Computed values

compound	symmetry	case	experimental value	method	remark	result
TaNbAsP	Imm2	-	-	PET-MAD-S 1.6 (machine-learned potential)	-	lowest zone-center optical phonon frequency (negative if imaginary) 140.5 cm-1
Fe3Co	Cmmm	-	-	PET-OMat-S (machine-learned potential)	-	cell volume per atom 11.5 Å3/atom
wilkmanite (Ni3Se4)	C2/m	-	a = 12.15 Å (powder, diffraction, on the paper's own axes)	DFT (r2SCAN)	-	lattice parameter a 12.07 Å; lattice parameter b 3.625 Å; c-axis length 6.146 Å; ∠(a, c) of the conventional cell 120.1 degrees
KLaHf2O6	Imm2	-	-	DFT-PBE	-	ΔHf -3.21 eV/atom
TiWCu	P3m1	Cu_W^{0}, 27-atom simulation cell	-	DFT-PBE	-	average outward displacement of the defect's nearest neighbors 0.005 Å; displacement d_max of the most displaced host atom 0.143 Å
hexagonal HfB2	-	(11-20) facet, film 9.4 angstroms in thickness	-	DFT-PBEsol	-	surface energy per unit area 4.01 J/m²
TaCo2	R-3m	Ta_Co^{0} (site 1 of 2), +1% biaxial (111) strain, 24-atom supercell, Co-rich conditions	-	DFT-PBEsol	-	formation energy E_f 1.45 eV
NbReSi	P-62m	(10-10) facet, film 11.9 angstroms in thickness	-	DFT-PBE	-	mean nearest-neighbour distance 2.525 Å; geometric slab thickness excluding atomic radii 10.29 Å; smallest interatomic separation 2.367 Å
NbWS2Se2	P3m1	N substituting for S (next to 3 Nb), 1 in 8	-	GFN1-xTB (tight binding)	-	electronic density of states near the Fermi level (within about 0.4 eV) 0.446 states/eV per atom
TiW	P21/m	(001) facet, film 5.1 angstroms in thickness	-	DFT-PBEsol	-	mean nearest-neighbour distance 2.525 Å; geometric slab thickness excluding atomic radii 3.588 Å; smallest interatomic separation 2.525 Å
spinel Y2MgSe4	-	-	-	PET-OMAD-S (machine-learned potential)	-	polycrystalline longitudinal sound velocity 4.169 km/s; aggregate shear-wave velocity VS 2.043 km/s; ΘD (elastic) 226.5 K
CsGaSe3	P21/c	-	-	SevenNet-0 (machine-learned potential)	-	ΔHf -0.79 eV/atom
khatyrkite (Al2Cu)	-	(101) facet, film 3.8 angstroms in thickness	-	PET-OMAD-S (machine-learned potential)	-	surface energy per unit area 1.28 J/m²
ZrS3	-	sheet	-	DFT-PBEsol	-	conduction-band effective mass 0.50 m_e
MgZnO2	Cmmm	(100) facet, film 7.8 angstroms in thickness	-	DFT-PBEsol	-	surface energy per unit area 2.94 J/m²
CuSnO2	P4mm	atomically thin sheet, 1-layer	-	PBE+D3	doubtful	workfunction 5.03 eV